DFT results

Rb$_{2}$U$_{2}$O$_{7}$ (P2$_{1}$/c, no. 14)
functional: r2SCAN meta-GGA
volume per atom: 17.9 A^3/atom
observed: volume 17.53 Å³/atom (diffraction)